Crystal, Space group, System, Theory, Remark, Result, measured
TaNi5, F-43m, -, GGA-PBEsol, -, E_f -0.3 eV per atom, -
gold chloride (AuCl₃), P2₁/c, under an applied pressure of 2 GPa, HSE06+D3, -, volume 24 Å³ per atom, AuCl3 (P21/c) at ambient pressure: volume 26.81 Å³/atom (diffraction)
Cr₂RhPt intermetallic, Cmmm, in the unit cell of V₂RhPt, TPSS, -, net spin moment 0.4 μB/atom, -
Pb₅SiC₄, R3m, -, MS-PBEl, doubtful: it includes the strain energy of another functional's geometry, E_f 0.8 eV per atom, -
Mo₃PtNi₂ intermetallic, Cmmm, -, SCAN, doubtful: it includes the strain energy of another functional's geometry, E_f -0.1 eV per atom, -
Pb3SnCd2Te6, P-3m1, P-3m1 order with 0% unlike pairs, r²SCAN, doubtful: the gap is so narrow that the bands may be crossed or inverted, theoretical bandgap 0.1 eV, -
YAgCd intermetallic, C2/m, in the unit cell of YAgAl, HSE, -, mean density of states in a window of roughly ±0.2 eV centred on EF 0.634 states/eV per atom, -
lithium manganese zinc oxide (LiMn₃Zn₂O₈), C2/c, -, PBE+U, -, E_f -2.0 eV per atom, -
RbPtO₆I, P312, -, GGA-PBEsol, -, volume 17 Å³ per atom, -
mercury zinc arsenide (HgZn₄As₃), R-3m, -, PET-OMAD-S (machine-learned potential), -, E_f 0.0 eV per atom, -
Co21NiPt2, Immm, at 3 GPa, GGA-PBEsol, -, cell length a 4.959 Å; b-axis length 6.996 Å; lattice constant c 14.88 Å; crystallographic density Dx 10.85 g/cm^3; mean distance to the closest neighbouring atom 2.448 Å; distance from nickel to the closest atom in its first coordination shell 2.422 Å, -
WTiS2Se2, P-6m2, +1.2% biaxial strain in the (0001) plane, GFN1-xTB (tight binding), doubtful: it relaxed to a cell whose proportions differ from the given one's by over 8%, mean density of states in a window of roughly ±0.2 eV centred on EF 0.826 states/eV per atom; strain energy 2.879 meV/atom; mean in-plane stress σ∥ (positive = tensile) 2.134 GPa, -